First-principles data

MgCd2O3 (#36) / GGA-PBE / volume 15.3 Å³ per atom
LuScGaN3 (I4mm) / GGA-PBEsol / volume 11.4 Å³ per atom
In2Ga3AlAs6 (#8), uniaxial strain ε = +2% along [100] / PET-OMat-S (machine-learned potential) / volume 25.9 Å³ per atom
Mg2AsTe2 (#194) / TPSS / volume 25.7 Å³ per atom
RhCuAl (P3m1) / GGA-PBE / volume 13.8 Å³ per atom
YScInN3 (#107) / GGA-PBEsol / volume 12.7 Å³ per atom
Ni2AgCu3 (#6) / EAM (force field) / volume 12.7 Å³ per atom
B2 ZnEr (#221) / PET-OMat-S (machine-learned potential) / volume 22.1 Å³ per atom
L10 TiAl / GGA-PBEsol / volume 15.9 Å³ per atom
Cs2NiAs2 (#63) / GGA-PBE / volume 33.2 Å³ per atom
TlGaPAs (#25) / AM05 / volume 25.4 Å³ per atom
MnBi (#194), under biaxial strain of -1.2% in the (0001) plane / AM05 / volume 21.6 Å³ per atom [experiment: unstrained MnBi (P63/mmc): volume = 24.50 Å³/atom (diffraction)]
BaSr2MgGe2O8 (#164), under biaxial strain of -1.5% in the (0001) plane / SevenNet-l3i5 (machine-learned potential) / volume 14.1 Å³ per atom
TaPt3 (#221) / r²SCAN / volume 15.7 Å³ per atom [experiment: TaPt3 (Pmmn): volume = 15.39 Å³/atom (diffraction)]
Sc2InGaSiO8 (#8) / MACE-MPA-0 (machine-learned potential) / volume 11.7 Å³ per atom
Ba2HfZrO6 (#225) / PET-OMat-S (machine-learned potential) / volume 15.0 Å³ per atom
PtNi2 (#139), uniaxial strain ε = -0.8% along [110] / PET-OMat-S (machine-learned potential) / volume 12.5 Å³ per atom
Ti3NbO8 (#10) / GGA-PBE / volume 11.0 Å³ per atom
t-Se / PBE+D4 / volume 24.3 Å³ per atom [experiment: volume = 27.26 Å³/atom (diffraction)]
Ge2Si (#119), under biaxial strain of +1% in the (110) plane / rev-vdW-DF2 / volume 23.0 Å³ per atom
Zr3HfO8 (#25) / LDA / volume 10.7 Å³ per atom
HfRu2IrO8 (#12) / GGA-PBE / volume 11.3 Å³ per atom
6H-SiC (#186), under biaxial strain of +0.8% in the (0001) plane / Vashishta (force field) / volume 10.4 Å³ per atom [experiment: unstrained SiC (6-layer polytype, P63mc): volume = 10.36 Å³/atom (diffraction)]
SnHgSe2 (#166) / GGA-PBE / volume 26.2 Å³ per atom